Simulation summary

Task: estimate the DFT-HSE06 result for Ga$_{2}$Al$_{2}$N$_{3}$As in #156.
Answer: cell volume per atom 13.2 Å3/atom

Task: estimate the HSE06+D3 result for S in #67.
Answer: cell volume per atom 26.2 Å3/atom
Experiment gives S (Fddd) a volume of 26.15 Å³/atom (293 K, diffraction).

Q: What does SevenNet-0 (machine-learned potential) give for L12 AlCu$_{3}$ in #221?
A: The cell volume per atom is 12.5 Å3/atom.

Task: estimate the DFT-PBEsol result for Cd$_{4}$HgS$_{5}$ in #160.
Answer: cell volume per atom 24.8 Å3/atom

Q: What does PBE0 give for CsGeSbI6 in P312 (at 1 GPa)?
A: The cell volume per atom is 46.0 Å3/atom.

Q: What does DFT-PBEsol give for Al$_{2}$Ga$_{2}$SbAs$_{3}$ in #25?
A: The cell volume per atom is 24.2 Å3/atom.

Task: estimate the HISS result for Pd$_{3}$Au in #139 (under an applied pressure of 8 GPa) (remark: doubtful: it relaxed to a cell whose proportions differ from the given one's by over 8%).
Answer: cell volume per atom 14.9 Å3/atom

Q: What does DFT-r2SCAN give for TaNbCuAl3 in R3m (-1% uniaxial strain along [1-100])?
A: The cell volume per atom is 14.9 Å3/atom.